Calculated properties

Task: estimate the DFT-PBEsol result for MnSe2 (space group Pnma).
Answer: formation energy -0.4 eV/atom
In the lab, MnSe2 (Pa-3) shows a formation enthalpy of -180.5 kJ/mol (298 K).

Q: What does EAM (force field) give for Fe2Pt3Pd3 (space group P4mm) (-1.5% biaxial strain in the (001) plane)?
A: The energy relative to the unstrained cell is 4.497 meV/atom and the mean in-plane stress, positive in tension is -3.510 GPa.

Q: What does EAM (force field) give for Mo6Al7 (space group R-3m) (remark: doubtful: it relaxed to a cell whose proportions differ from the given one's by over 8%)?
A: The elastic constant C44 is 60.09 GPa, the Poisson's ratio (Hill average) is 0.320, the longitudinal speed of sound in a polycrystal is 6.531 km/s, the transverse speed of sound in a polycrystal is 3.362 km/s and the elastic Debye temperature is 442.8 K.

Task: estimate the MACE-MPA-0 (machine-learned potential) result for trigonal LiNbO3 (started as R3c).
Answer: formation energy -2.6 eV/atom
Experiment gives it a formation enthalpy of -1365.2 kJ/mol (hexagonal, 298 K).

Q: What does PBE+U give for MnO (space group R-3m) (-3% biaxial strain in the (0001) plane) (remark: doubtful: differences from other cells or methods may come from unequal k-meshes, smearings or other settings)?
A: The largest spin moment on one atom is 4.201 μB.
Experiment gives unstrained MnO (R-3m) an ordered moment of 4.61 μB (for Mn, 2 K, neutron powder diffraction).

Task: estimate the PET-OMat-S (machine-learned potential) result for VMo3N4 (space group P-3m1) (-1% biaxial strain in the (0001) plane).
Answer: energy relative to the unstrained cell 4.280 meV/atom and mean in-plane stress, positive in tension -7.166 GPa

Task: estimate the PET-OMat-S (machine-learned potential) result for ordered Sc0.6In0.4N (space group I4/mmm).
Answer: formation energy -1.1 eV/atom

Task: estimate the MACE-MPA-0 (machine-learned potential) result for Cu4GeP10 (space group R3m).
Answer: shear modulus (Hill average) 32.60 GPa, Young's modulus (Hill average) 82.10 GPa, elastic constant C11 94.04 GPa, elastic constant C12 23.56 GPa, elastic constant C13 35.70 GPa and elastic constant C33 150.9 GPa

Q: What does hybrid DFT (HSE06) give for orthorhombic ZnSnN2 (space group Pna2_1)?
A: The computed band gap is 1.2 eV.

Task: estimate the DFT (r2SCAN) result for TiNbCu6 (space group Pmm2).
Answer: computed band gap 0.0 eV

Task: estimate the DFT (r2SCAN) result for AlGa2As3 (space group P3m1).
Answer: lattice constant a 4.011 Å, lattice constant c 9.823 Å, density 4.745 g/cm³ and mean distance to the nearest neighbour 2.454 Å

Q: What does DFT-PBE give for ordered Sn0.5Ge0.25Si0.25 (space group Pmm2) (+1% uniaxial strain along [001])?
A: The volume is 29 Å³/atom.